First-principles data

According to r2SCAN+rVV10, C2H12Ga2N2 (P21/c) has an effective mass of electrons of 1.11 m₀.
Experimentally, BaCrF6 (R-3m) has a volume of 13.83 Å³/atom (diffraction). At the DFT-PBEsol level, BaCrF6 (R-3m) (spins alternating (10-10) planes) shows a mean atomic volume of 14 Å³/atom.